DFT results

Task: estimate the DFT-HSE06 result for Zn₂Hg₄SeTe₅ (Cm).
Answer: calculated minimum direct energy gap 0.380 eV

Task: estimate the DFT-HSE06 result for Bi₂CaSiO₆ (R3).
Answer: calculated minimum direct energy gap 4.015 eV

Task: estimate the DFT-r2SCAN result for TaLi₇O₆ (R3).
Answer: calculated minimum direct energy gap 5.204 eV

Q: What does HSE06+D3(BJ) give for Sb3TeS2 (P-3m1)?
A: The calculated minimum direct energy gap is 0.572 eV.

Task: estimate the SCAN result for HfPbAg₂O₄ (P-6m2).
Answer: calculated minimum direct energy gap 0.732 eV

Task: estimate the DD-r²SCANH result for rhombohedral sulfur (R-3) ((11-20) biaxial strain, ε = -0.75%).
Answer: calculated minimum direct energy gap 4.142 eV and median energy of optical excitations 8.180 eV

Task: estimate the HSE12s result for silver thiophosphate (I-42m) ((001) biaxial strain, ε = -3%).
Answer: calculated minimum direct energy gap 2.715 eV
Measurements on unstrained Ag3PS4 (Pmn21) find a band gap of 2.43 eV (powder, diffuse reflectance).

Q: What does DFT-HSE06 give for Ca₄TeSF₄ (Cmmm) ([010] axis strained uniaxially by +2.4%)?
A: The calculated minimum direct energy gap is 3.571 eV and the median energy of optical excitations is 6.745 eV.

Q: What does GW (G₀W₀@r²SCAN) give for C₈H₂₆Al₂N₄ (P-1) (under 4.5 GPa)?
A: The calculated minimum direct energy gap is 6.290 eV.

Q: What does GLLB-SC give for ZnAg₂SiS₄ (Pc)?
A: The calculated minimum direct energy gap is 3.358 eV.
Measurements on it find an optical gap of 3.28 eV (at an unstated temperature, by diffuse reflectance spectroscopy).

Q: What does HSE06+D3(BJ) give for MoW₃Se₈ (P-6m2)?
A: The calculated minimum direct energy gap is 1.692 eV.

Q: What does DFT-PBEsol give for Zn₂HgPbTe₂Se₂ (P1)?
A: The calculated minimum direct energy gap is 0.977 eV.

Task: estimate the evGW@r²SCAN result for CuSrSeF (P4/nmm) (in the unit cell of SrCuSF).
Answer: calculated minimum direct energy gap 3.309 eV
Experiment gives CuSrSeF (P4/nmm) a band gap of 2.8 eV (film, UV-vis-NIR optical transmission).

Task: estimate the HSEsol result for TcRb₃H₆ (Fm-3m).
Answer: calculated minimum direct energy gap 0.575 eV

Task: estimate the B1WC result for C₁₈H₈N₄O₂ (C2/m).
Answer: calculated minimum direct energy gap 2.808 eV

Q: What does DFT-HSE06 give for Hg₂MgSTe₂ (Cm) (under 1 GPa)?
A: The calculated minimum direct energy gap is 0.895 eV.